First-principles data

* SiO2 (silica) (space group #9), (010) slab, 8.8 Å slab: DFT-LDA ionisation energy 6.90 eV; vs lab value: SiO2 (amorphous): ionisation energy 9.4 eV
* GaAl2As3 (space group Immm): GFN1-xTB (tight binding) bulk modulus B 81 GPa
* Sn2Hf2S3Se5 (space group #6), substitutional bismuth on the selenium site (site 2 of 5), 1/10 substitution: DFT (PBE) (remark: doubtful: it includes the strain energy of another functional's geometry) ΔE_sub 0.99 eV
* Ga4CdAs4Se (space group #8), neutral antisite cadmium on the gallium sublattice (site 1 of 4), 30-atom host supercell: PW91 computed E_LUMO − E_HOMO 0.000 eV
* SnSi5 (space group #44): LAK (remark: doubtful: it includes the strain energy of another functional's geometry) ΔH_f 0.11 eV atom⁻¹
* Hf2CH (space group R-3m), O substituting for C, 1 in 7: DFT (PBE) (remark: doubtful: it includes the strain energy of another functional's geometry) ΔE_sub -2.51 eV
* PdAl, (001) film, about 7 Å thick, with Hf for the outermost Al: DFT (PBE) electron work function 3.62 eV
* B2Te5 (space group #87), (100) slab, 3.8 Å slab: hybrid DFT (HSE06) (remark: doubtful: the cell's symmetry or starting geometry may have kept it from a lower structure) computed band gap 0.00 eV
* WSeTe (space group P-3m1), sheet, 1 layer: DFT-LDA cleavage energy E_cl 0.23 J m⁻²
* PtSSe (space group #164), 2D form, 3-layer: revPBE (remark: doubtful) E_vac − E_CBM 5.12 eV
* TaZrC2 (space group #166), (10-10) slab, 4.6 Å slab: SevenNet-0 (machine-learned potential) surface energy 3.50 J m⁻²
* Cs3SF (space group #221): SevenNet-0+D3(BJ) (machine-learned potential) volume 35.1 Å3/atom
* Al2SeS (space group P-6m2), neutral Al vacancy (next to 1 Al and 3 S), 32-atom cell: r²SCAN+D3(BJ) (remark: doubtful: the moment doesn't fit the electron count, so bands are partly filled on this k-mesh) net spin magnetisation per cell 0.769 μB, largest local spin magnetic moment μ_spin 0.045 μB
* Pd (space group Fm-3m), (111) surface, 13.4 Å film: DFT (PBE) electron work function 5.10 eV; vs lab value: work function 5.68 eV (single crystal, (111) face, photoelectron threshold yield in ultrahigh vacuum)
* PtZnSn2 (space group P-3m1): DFT (PBE) lowest zone-centre optic mode frequency (negative when imaginary) 73.31 cm^-1
* M'-yttrium tantalate, substitutional zirconium on the yttrium site, 1/4 substitution: AM05 (remark: doubtful: it includes the strain energy of another functional's geometry) ΔE_sub 2.37 eV